First-principles data

PBE predicts that BeIr2LaB (Fdd2, orthorhombic) has a volume of 16.2 Å³/atom.
r²SCAN+D4 predicts that POI3 (Pnma) has a magnetic moment of 0.00 μB/atom.
r²SCAN+rVV10 gives AuVCl6 (P-1) a formation energy of -1.02 eV/atom.
r2SCAN predicts that Ni4Eu3Ca (P3m1, trigonal) (remark: the magnetic order is undecided) has a largest atomic moment of 6.88 μB, a magnetisation of 1.24 T and a size of the spin polarisation at Fermi level of 38 %.
r2SCAN gives AlScCa2O5 (Ima2, orthorhombic) a density of 3.38 g/cm³, an energy above competing phases of 40 meV/atom and a cohesive energy of 6.30 eV/atom.
r²SCAN+U predicts that MoCaO3 (P21/c, monoclinic) has a magnetic moment of 0.00 μB/atom.
HSE06 gives Rb2SiI6 (P4/mnc) a computed least direct gap of 1.12 eV.
r²SCAN+U+rVV10 gives FeTl2LiCl6 (P4/mbm, tetragonal) a computed least direct gap of 1.28 eV.
r²SCAN+rVV10 predicts that Tl2PS3 (P-1, triclinic) has a density of 5.52 g/cm³ and a cohesive energy of 3.39 eV/atom.
r2SCAN gives CeLi2N2 (P-3m1, trigonal) a density of 5.02 g/cm³, an energy above competing phases of -145 meV/atom and a cohesive energy of 4.46 eV/atom.
r2SCAN gives U3SiN (Pm-3m, cubic) a largest atomic moment of 1.71 μB, a magnetisation of 0.00 T, a size of the spin polarisation at Fermi level of 0.0 % and a lead of parallel spins over the best other order of -43 meV per magnetic atom.
r2SCAN gives V3BC (Cmcm, orthorhombic) a volume of 10.1 Å³/atom.
PBEsol+DMFT at 600 K, paramagnetic predicts that MnLaPO (P4/nmm, tetragonal) (double counting: following, kelvin: 600) has a paramagnet's gap by DMFT of 0.7 eV, a paramagnet's largest lasting local moment along one axis by DMFT of 4.3 μB and a largest instantaneous local moment along one axis by DMFT of 4.42 μB. In experiments on MnLaPO (P4/nmm), the band gap is 1.0 eV (295 K, infrared transmission).
HSE06 gives Ga5CuS4 (I-4, tetragonal) a computed least direct gap of 1.99 eV.
HSE06 gives Ir2YK3O9 (P63/mmc, hexagonal) a computed least direct gap of 2.03 eV and a density of 5.55 g/cm³.
r²SCAN+U predicts that MnNi4O5 (C2/c, monoclinic) has a density of 6.48 g/cm³ and an energy above competing phases of 8 meV/atom.
PBE gives SnO (I41/a) a computed least direct gap of 1.84 eV. When SnO (P4/nmm) is measured, the smallest direct gap is 2.27 eV.
r2SCAN predicts that ZnNb (Pm-3m, cubic) has a magnetic moment of 0.00 μB/atom.
PBE predicts that ZrW8Al (R-3m) (no spin) has a formation energy of 0.03 eV/atom.
r²SCANh gives Mg2Lu5Li5O12 (F222, orthorhombic) a magnetic moment of 0.00 μB/atom.
r2SCAN gives YFe2Si2 (I4/mmm) a density of 5.47 g/cm³, a cohesive energy of 5.14 eV/atom and a states at Fermi level of 0.27 per eV per atom.
HSE06 predicts that CoCs2O3 (C2/m, monoclinic) has a formation energy of -1.27 eV/atom.
RPBE gives palmierite-type Nb2Ba3O8 (compare: mixture) a volume in RPBE of 18.71 Å³ per atom and a formation energy in RPBE of -2.794 eV per atom. Experiment gives Nb2Ba3O8 (R-3m) a volume of 17.29 Å³/atom (diffraction).
r²SCAN+U gives Mn2(SO4)3 (P-1) a density of 3.04 g/cm³. When Mn2(SO4)3 (hexagonal, R-3) is measured, the density is 3.24 g/cm³.